First-principles data

When a Fe-for-Rh substitution (8-fold site) in Ru$_2$Rh$_3$CoAl$_6$ (Pmmm, orthorhombic) (with 16.7% iron) is calculated with DFT-PBE, the density of electronic states g(E) within roughly 0.4 eV on either side of the Fermi level is 0.416 states/eV per atom, the spin polarisation of the electronic states near the Fermi level is -29.19 %, the total spin moment per cell is 1.867 Bohr magnetons and the maximum local spin moment is 1.673 Bohr magnetons. When ScInAlN$_3$ (Cm, monoclinic) is calculated with MACE-MPA-0 (machine-learned potential), the ΔH$_f$ is -1.00 eV/atom. We ran SCAN on LaCo$_4$Zn (P-6m2, hexagonal) and found that its density of electronic states g(E) within roughly 0.4 eV on either side of the Fermi level is 0.894 states/eV per atom, its spin polarisation of the electronic states near the Fermi level is -62.83 % and its maximum local spin moment is 1.593 Bohr magnetons. When the (1 0 1) face of tetragonal TlInSe$_2$ (5.2 Å thick film) is calculated with DFT-PBE, the VBM depth below vacuum is 4.65 eV. When Ru3MnO8 (C2/m) is calculated with DFT-PBE, the density of electronic states g(E) within roughly 0.4 eV on either side of the Fermi level is 0.610 states/eV per atom, the spin polarisation of the electronic states near the Fermi level is 6.01 % and the maximum local spin moment is 2.281 Bohr magnetons. When Cs$_2$TeSeO$_8$ (I-4m2, tetragonal) is calculated with DFT-PBEsol (remark: doubtful: the cell and its end members may not have kept one structure), the energy relative to the composition-weighted average of CsSeO$_4$ and CsTeO$_4$ in their I41/amd forms is 0.740 meV per atom. When Pb substituting for Bi (7-fold site) in MnBi2Se4 (P-1) (1 in 8) is calculated with DFT (LDA) (remark: not the ground state), the total spin moment per cell is 19 Bohr magnetons and the maximum local spin moment is 4.571 Bohr magnetons. When the (0 1 0) face of ZrTiSi$_2$ (Pmc2$_1$, orthorhombic) (15.5 Å thick film) is calculated with RPBE (remark: doubtful: it includes the strain energy of another functional's geometry), the specific surface energy is 2.09 J m⁻². We ran DFT-PBE on the (0 0 1) face of Sc$_2$AlN$_3$ (Immm, orthorhombic) (9.2 Å thick film) and found that its EA is 2.38 eV. When TiN (I4/mmm) is calculated with PET-OMAD-S (machine-learned potential), the volume is 9.3 Å³ per atom. Experimentally, TiN (Fm-3m) has a volume of 9.49 Å³/atom (diffraction). When Li2CoTiO4 (C2/m) is calculated with CHGNet 0.3.0 (machine-learned potential), the bulk modulus is 86 GPa. We ran r²SCAN+rVV10 on the (0 0 1) face of NiAl$_5$ (P2/m, monoclinic) (12.9 Å thick film) (remark: doubtful: it includes the strain energy of another functional's geometry) and found that its specific surface energy is 1.07 J m⁻². We ran HSE03 on a two-dimensional structure of 1T-SnSe$_2$ (2L) and found that its computed minimum direct energy gap is 1.415 eV. When bulk SnSe2 (CdI2 type, P-3m1) is measured, the smallest direct gap is 1.62 eV (single crystal, 300 K, forbidden direct transitions, optical absorption edge). When the (0 1 0) face of Ti$_2$HfCN$_2$ (Imm2, orthorhombic) (4.3 Å thick film) is calculated with DFT-r2SCAN, the mean nearest-neighbor separation is 2.096 Å, the separation of the film's two opposite outermost atomic planes is 2.366 Å and the minimum atomic pair distance r$_{min}$ is 2.075 Å. When ZnSiN2 (P3m1) is calculated with DFT-PBEsol (remark: without LO-TO splitting), the maximum zone-center phonon frequency (no LO-TO splitting) is 1005 cm-1. When P substituting for Ge in zinc-blende SiGe (F-43m) (1 in 16) is calculated with PET-MAD-S 1.6 (machine-learned potential), the energy of substitution is 0.12 eV. We ran DFT-r2SCAN on the (100) surface of Ga2NAs (Pmn21) (7.1 Å film) and found that its specific surface energy is 0.65 J m⁻². When Mg$_2$InGa$_3$O$_8$ (R-3m, rhombohedral) is calculated with DFT-PBE, the ΔH$_f$ is -2.05 eV/atom. When Sn2Pb2SiGe5 (C2) is calculated with MACE-MPA-0 (machine-learned potential), the ΔH$_f$ is 0.14 eV/atom. We ran AM05 on the (1 1 1) face of Cu3Au-type HfRh$_3$ (6.8 Å thick film) and found that its computed E$_g$ is 0.00 eV. When bulk HfRh3 (Cu3Au type, Pm-3m) is measured, the band gap is 0 eV (a metal, no gap). We ran DFT-PBEsol on a neutral Ge vacancy (site 2 of 2) in Ge3Si3N8 (C2) (28-atom cell) and found that its total spin moment per cell is 4 Bohr magnetons and its maximum local spin moment is 0.462 Bohr magnetons. We ran PBE+D3(BJ) on BiSb$_3$SeTe$_5$ (P1, triclinic) and found that its volume is 31.0 Å³ per atom. We ran DFT-PBEsol on a neutral Sc-on-In antisite defect (site 1 of 3) in ScInN$_2$ (Pmm2, orthorhombic) (cell size N$_{atoms}$ = 24) and found that its computed maximum bandgap in the neighbourhood of the Fermi energy is 1.261 eV and its computed HOMO-LUMO gap is 1.261 eV. When Sc$_3$InGaN$_5$ (Cm, monoclinic) is calculated with SevenNet-0 (machine-learned potential), the bulk modulus is 196 GPa.